As measured, BaLu2S4 (Pnma) has a volume of 24.44 Å³/atom (293 K, diffraction). BaLu2S4 (Cmcm) was studied in r²SCAN+rVV10, where its cell volume per atom equals 24 Å^3/atom.
When MoS2 (hexagonal, P63/mmc) is measured, the refractive index is 4.7 (at 589 nm, single value for anisotropic crystal). When MoS2 (layered, uniaxial, P63/mmc) is measured, the size of the birefringence is 1.34 (at 1550 nm, optically negative, spectroscopic ellipsometry). Within r²SCAN, of the electrons alone, 1T'''-MoS2 (P31m) is found to have a refraction index of 4.278 and a linear birefringence of 2.114.
CuF5K3 (No. 15) was studied in DFT (r2SCAN), where its cell volume per atom equals 16 Å^3/atom.
AgNaO (No. 139) was studied in r²SCAN+rVV10, where its total magnetic moment per atom equals 0.0 μB per atom.
Within DFT (r2SCAN), Ca3Mn5N8 (No. 81) is found to have a ρ of 4.15 g/cc, an energy relative to competing phases of 127 meV per atom, an atomisation energy per atom of 4.48 eV/atom and a DOS at the Fermi level of 0.04 per eV per atom.
As measured, AlNb3 (Pm-3n) has a density of 7.29 g/cm³. Within DFT (PBE), Cr3Si-type AlNb3 is found to have a ρ of 7.24 g/cc, an atomisation energy per atom of 6.28 eV/atom and a DOS at the Fermi level of 1.75 per eV per atom.
Cs2Li2TiSe4 (P42/mcm) was studied in r²SCAN+rVV10, where its cell volume per atom equals 30 Å^3/atom.
Within DFT (r2SCAN), BaCs4S3 (No. 6) (no spin) is found to have a ρ of 3.79 g/cc and an atomisation energy per atom of 3.15 eV/atom.
Within hybrid DFT (HSE06), LiO3Sb (No. 52) is found to have a theoretical bandgap of 4.4 eV.
Within r²SCAN+U, V2SiO7 (P42/m) is found to have a ρ of 1.45 g/cc and an energy relative to competing phases of 70 meV per atom.
Within DFT (r2SCAN), Al3Co4Lu4 (No. 6) is found to have a highest magnetic moment on any atom of 1.01 μB, a net magnetization of 0.00 T and a Fermi-level spin polarization magnitude of 0.0 %.
Ac2S4SeTi (No. 26) was studied in r²SCAN+rVV10, where its total magnetic moment per atom equals 0.0 μB per atom.
chalcopyrite BCuTe2 was studied in r²SCANh, where its theoretical bandgap equals 1.8 eV.
Within DFT (PBE), Ti2Si (I4/mcm) is found to have a total magnetic moment per atom of 0.0 μB per atom.
Within r²SCAN+U, Ba3Co2FeO8 (No. 156) is found to have a heat of formation of -2.1 eV/atom.
Within r²SCAN+U, Mn2VO6 (P42/mnm) is found to have a highest magnetic moment on any atom of 2.72 μB, a net magnetization of 0.95 T and a ferromagnetic stabilization energy relative to the lowest competing magnetic order of 17 meV per magnetic atom.